{"compound": "trigonal RbPbTlBr6", "space_group": "P312, #149", "system": "(11-20)-plane biaxial strain: -0.75%", "method": "DFT (r2SCAN)", "computed minimum direct band gap [eV]": 1.887}
{"compound": "orthorhombic V2MoO8", "space_group": "Cmm2, #35", "system": "[001] axis strained by +2%, remaining dimensions unchanged", "method": "hybrid DFT (HSE06)", "remark": "doubtful: it relaxed to a cell whose proportions differ from the given one's by over 8%", "computed minimum direct band gap [eV]": 3.129, "strain-induced change in total energy [meV atom⁻¹]": 0.155, "uniaxial tensile stress (negative in compression) [GPa]": 0.120}
{"compound": "trigonal CaInSiH", "space_group": "P3m1, #156", "method": "HISS", "computed minimum direct band gap [eV]": 1.933, "directional harmonic mean hole mass ⟨1/m_h*⟩⁻¹ [m0]": 0.911, "Voigt–Reuss–Hill shear modulus [GPa]": 34.46, "Hill-averaged Young's modulus [GPa]": 83.75, "second-order elastic constant C11 [GPa]": 133.2, "second-order elastic constant C12 [GPa]": 43.87}
{"compound": "orthorhombic InGaB2N4", "space_group": "Amm2, #38", "system": "[010] axis strained by +3.6%, remaining dimensions unchanged", "method": "hybrid DFT (HSE06)", "computed minimum direct band gap [eV]": 2.960}
{"compound": "PbSbO2Br", "space_group": "I4mm", "method": "DFT (r2SCAN)", "computed minimum direct band gap [eV]": 2.527, "observed": "PbSbO2Br (alloy, I4/mmm): band gap 2.67 eV (UV/Vis diffuse reflectance)"}
{"compound": "ScIn2N3", "space_group": "P3m1", "method": "DD-RSH-CAM", "computed minimum direct band gap [eV]": 1.585}
{"compound": "In4Al3P6Bi", "space_group": "Cm", "method": "HISS+SOC", "computed minimum direct band gap [eV]": 1.439}
{"compound": "rhombohedral Ca2LaTaO6", "space_group": "R-3, #148", "method": "DD-RSH-CAM+SOC", "computed minimum direct band gap [eV]": 6.888}
{"compound": "CuGeNO", "space_group": "Pmmn", "method": "hybrid DFT (HSE06)", "computed minimum direct band gap [eV]": 1.186}
{"compound": "MgCdHg3S5", "space_group": "R3m", "system": "-4.5% biaxial strain in the (10-10) plane", "method": "BEEF-vdW", "remark": "doubtful: the gap is so narrow that the bands may be crossed or inverted", "computed minimum direct band gap [eV]": 0.136}
{"compound": "tetragonal SnSi5", "space_group": "I-4m2, #119", "method": "hybrid DFT (HSE06)", "computed minimum direct band gap [eV]": 0.894}
{"compound": "Sc2Se3", "space_group": "Immm", "method": "hybrid DFT (HSE06)", "computed minimum direct band gap [eV]": 2.215, "observed": "Sc2Se3 (Fddd): band gap 2.13 eV"}
{"compound": "GaAl3P3Sb", "space_group": "Cm", "system": "at 4 GPa", "method": "MN12-SX", "computed minimum direct band gap [eV]": 1.125}
{"compound": "BaTaNbO6", "space_group": "Cm", "system": "+0.75% uniaxial strain along [001]", "method": "hybrid DFT (HSE06)", "computed minimum direct band gap [eV]": 5.306}
{"compound": "zinc-blende BP", "system": "+2% [110] uniaxial strain", "method": "B1WC", "computed minimum direct band gap [eV]": 4.154, "observed": "BP (F-43m): smallest direct gap 4.25 eV (film, photo- and electroreflectance)"}
{"compound": "orthorhombic ordered Cd0.5Mg0.5S", "space_group": "Pmn21, #31", "method": "r²SCAN+D3(BJ)", "computed minimum direct band gap [eV]": 2.558}
{"compound": "rhombohedral Cd2Zn5O7", "space_group": "R3m, #160", "system": "using the Mg2Zn5O7 cell parameters", "method": "hybrid DFT (HSE06)", "computed minimum direct band gap [eV]": 1.208}
{"compound": "Mg2Sn2Se3Te", "space_group": "Cm", "method": "hybrid DFT (HSE06)", "computed minimum direct band gap [eV]": 1.107}
{"compound": "cubic Cu3SbS4", "space_group": "P-43m, #215", "method": "hybrid DFT (HSE06)", "remark": "doubtful", "computed minimum direct band gap [eV]": 0.631, "observed": "Cu3SbS4 (famatinite, I-42m): band gap 0.74 eV (298 K)"}
{"compound": "MgSO4", "space_group": "Cmcm", "system": "at 2.5 GPa", "method": "PBEsol+D3", "computed minimum direct band gap [eV]": 5.995}
{"compound": "SrZrO3", "space_group": "Pnma", "system": "+2% biaxial strain in the (001) plane", "method": "GW (G₀W₀@r²SCAN)", "computed minimum direct band gap [eV]": 5.334}
{"compound": "orthorhombic Zn3TeS2", "space_group": "I212121, #24", "method": "hybrid DFT (HSE06)", "computed minimum direct band gap [eV]": 1.951}
{"compound": "monoclinic CdMg3S2Te2", "space_group": "Pm, #6", "system": "(001)-plane biaxial strain: -1.5%", "method": "hybrid DFT (HSE06)", "computed minimum direct band gap [eV]": 1.805}
{"compound": "NaCaTeI", "space_group": "R3m", "method": "hybrid DFT (HSE06)", "computed minimum direct band gap [eV]": 3.421}
{"compound": "orthorhombic Ba2In2O5", "system": "+2.4% [100] uniaxial strain", "method": "B3LYP", "computed minimum direct band gap [eV]": 2.441, "observed": "Ba2In2O5 (Ima2): optical gap 2.94 eV (at an unstated temperature, by diffuse reflectance spectroscopy, on a polycrystal)"}
{"compound": "tetragonal Y2O2Te", "space_group": "I4/mmm, #139", "system": "under biaxial strain of +1.6% in the (110) plane, other dimensions fixed", "method": "DFT (PBEsol)", "computed minimum direct band gap [eV]": 2.112}
{"compound": "wolframite InTaO4", "space_group": "P2/c, #13", "system": "[010] axis strained by +1%, remaining dimensions unchanged", "method": "HISS", "computed minimum direct band gap [eV]": 6.376}
{"compound": "LiNbO3-type MgSnO3", "method": "rSCAN", "computed minimum direct band gap [eV]": 3.311}
{"compound": "orthorhombic In2Al2P3As", "space_group": "Amm2, #38", "method": "hybrid DFT (HSE06)", "computed minimum direct band gap [eV]": 2.212}
{"compound": "Cu2ZnSiSSe3", "space_group": "Cm", "system": "+0.8% biaxial strain in the (001) plane", "method": "hybrid DFT (HSE06)", "computed minimum direct band gap [eV]": 1.725, "strain-induced change in total energy [meV atom⁻¹]": 0.738, "average in-plane stress (σ_xx + σ_yy)/2 (tensile > 0) [GPa]": 0.701}
{"compound": "InAlS3", "space_group": "R3c", "system": "-4.5% uniaxial strain along [0001]", "method": "hybrid DFT (HSE06)", "computed minimum direct band gap [eV]": 2.839}
{"compound": "beta-TeO3", "system": "under 6 GPa pressure", "method": "hybrid DFT (HSE06)", "computed minimum direct band gap [eV]": 3.279}